Simulation summary

- CuRhLa (space group Imma, no. 74): r²SCAN shear modulus G 26 GPa, elastic modulus (E) 71 GPa
- Ti6Ni7Al16 (space group Fm-3m), (100) surface, no spin: r²SCAN surface energy γ 2.12 J/m2
- W<sub>5</sub>Ge<sub>3</sub> (space group I4/mcm, no. 140): r²SCAN formation energy per atom 0.23 eV atom⁻¹
- BaGeS3 (space group P21/c), gap: G0W0, wavelength: 193, period: 100, width: 30, height: 150: r2SCAN with the gap of G₀W₀@r2SCAN, with independent particles real part of the film's complex refractive index at 193 nm 2.86, k (film, λ = 193 nm) 0.83
- BiIn2Te3 (space group P-3m1): r2SCAN+rVV10 net spin moment 0.00 Bohr magnetons per atom
- rock-salt thorium mononitride (space group Fm-3m, no. 225): r²SCAN 1/α at 30.4 nm (TDDFT) 21.5 nm, 1/α at 58.4 nm (TDDFT) 7.5 nm, TDDFT reflectance at 30.4 nm 2.19 %, TDDFT reflectance at 58.4 nm 8.5 %
- tetragonal pentamolybdenum trisilicide (space group I4/mcm, no. 140): r²SCAN K<sub>0</sub> 256 GPa; vs lab value: bulk modulus = 242 GPa (single crystal, average of single-crystal elastic constants)
- Cr<sub>3</sub>InMg<sub>2</sub>S<sub>8</sub> (space group R-3m, no. 166): HSE calculated bandgap energy 2.69 eV
- Al<sub>4</sub>Pt<sub>2</sub>Co (space group R-3m, no. 166), wavelength: 633, thickness: 10: GGA-PBEsol mean absorption cross section per unit volume of a small sphere in water at wavelengths from 400 to 700 nm 19.0 μm² per μm³, mean absorption cross section per unit volume of a small sphere in water at wavelengths from 700 to 1350 nm 4.9 μm² per μm³, imaginary part of the interband dielectric function averaged over 800–2500 nm 31.6
- Al<sub>4</sub>Hf<sub>3</sub>C<sub>6</sub> (space group R-3m, no. 166): r2SCAN, with independent particles k (film, λ = 365 nm) 1.20, real part of the film's complex refractive index at 365 nm 2.81
- Ho<sub>2</sub>TeSe<sub>2</sub> (space group Fddd, no. 70): HSE formation energy per atom -1.97 eV atom⁻¹
- Al<sub>3</sub>CuAs<sub>2</sub>Se<sub>2</sub> (space group P-4m2, no. 115): r²SCAN atomic volume 22.2 Å3/atom
- tetrapalladium sulfide (space group P-42<sub>1</sub>c, no. 114): phonons alone in r2SCAN, at 300 K electron λ<sub>mfp</sub> (300 K, r2SCAN, any SOC correction applied) 3.8 nm, ρ<sub>ph</sub>(300 K) from r2SCAN with any SOC correction 60.61 micro-ohm cm
- Y4AsSe3 (space group I4/mmm): r2SCAN, from the Fermi surface direction-averaged plasma frequency 5.03 eV
- CuSr<sub>2</sub>F<sub>6</sub> (space group Cmce, no. 64): r2SCAN+U (remark: the magnetic order is undecided) max. atomic moment 0.79 μ_B, saturation magnetisation μ_0M_s 0.09 T, ferromagnetic stabilization energy relative to the lowest competing magnetic order 0.0 meV per magnetic atom
- monoclinic lithium sulphate: HSE net spin moment 0.00 Bohr magnetons per atom
- LaPtAl4 (space group Cmcm): phonons alone in r2SCAN, at 300 K electron mean free path λ at 300 K (r2SCAN) 7.9 nm
- Ti<sub>3</sub>ZnLa<sub>2</sub>O<sub>10</sub> (space group I-4m2, no. 119): G₀W₀@r2SCAN, with spin-orbit coupling where it matters, at 300 K conduction-band density of states mass from G₀W₀ 1.12 mₑ
- Ca2Pd2Bi (space group Immm), (010) surface: r²SCAN vacuum work function 3.53 eV
- MoNdO<sub>4</sub> (space group P2<sub>1</sub>/c, no. 14), temperature: 300: r²SCAN c-axis phonon thermal conductivity κ<sub>ph</sub> at T = 300 K (Boltzmann transport equation, r²SCAN meta-GGA) 2.70 W/mK
- Zr3TlO (space group Cmcm): r²SCAN K<sub>0</sub> 134 GPa
- AlZn<sub>2</sub>AgS<sub>4</sub> (space group I-42m, no. 121): r²SCAN lattice thermal conductivity along the a axis at 300 K from the Boltzmann transport equation with r2SCAN 4.69 W/mK, BTE-calculated b-direction phonon thermal conductivity κ<sub>ph</sub> at 300 K in r2SCAN 4.69 W/mK, c-axis phonon thermal conductivity κ<sub>ph</sub> at T = 300 K (Boltzmann transport equation, r²SCAN meta-GGA) 3.49 W/mK, r2SCAN BTE mean free path Λ<sub>50</sub> at 50% thermal conductivity accumulation at 300 K 103.2 nm, κ<sub>L</sub> (avg., isotopically pure, 300 K, r2SCAN-BTE) 4.37 W/mK, τ<sub>4ph</sub>⁻¹/τ<sub>tot</sub>⁻¹ for heat-carrying modes (r2SCAN-BTE, T = 300 K) 23.0 %
- HfIrCu (space group Cmcm): r²SCAN ρ<sub>calc</sub> 14.97 g cm⁻³, energy above the convex hull of competing phases 27 meV/atom, atomization energy per atom 6.47 eV atom⁻¹, N(E<sub>F</sub>) 0.58 per eV per atom
- ZnCo<sub>4</sub>Si<sub>3</sub> (space group R3, no. 146): r²SCAN rms Fermi velocity 1.92 10⁵ m/s, plasma frequency along the a axis 1.36 eV, plasma frequency along the b axis 1.36 eV, unscreened plasma frequency along c 1.55 eV
- ScLaTeO<sub>6</sub> (space group P-31c, no. 163): HSE calculated bandgap energy 5.32 eV
- Cd6SnO8 (space group Fm-3m), (311) surface: r²SCAN (remark: may be polar) surface energy γ 1.18 J/m2
- PdZrSb (space group Pnma, no. 62): the bands' velocities (r2SCAN, with PBEsol's spin-orbit correction) ħω_p (r2SCAN, incl. any SOC correction) 2.44 eV
- Ti<sub>8</sub>Si (space group I4/mmm, no. 139): r²SCAN principal plasma energy ratio ħω_p,mid/ħω_p,max 0.94, solar absorptance of a flat surface 39 %, daylight transmittance at a film thickness of 10 nm 24 %, plasmonic quality factor −ε<sub>1</sub>/ε<sub>2</sub> at 633 nm 0.12, spectral reflectance at 633 nm 55 %, reflectance contrast between polarisations at 633 nm 1 points
- HfHgS<sub>2</sub> (space group R-3m, no. 166): r2SCAN+D4 (remark: with spin-orbit coupling) energy above the convex hull of competing phases 50 meV/atom
- Sn<sub>6</sub>SiO<sub>8</sub> (space group F-43m, no. 216), (331) facet: r²SCAN surface energy γ 0.42 J/m2
- dithallium tritelluride (space group C2/c, no. 15): HSE net spin moment 0.00 Bohr magnetons per atom
- GaSbO4 (space group Cmmm): r2SCANh formation energy per atom -1.80 eV atom⁻¹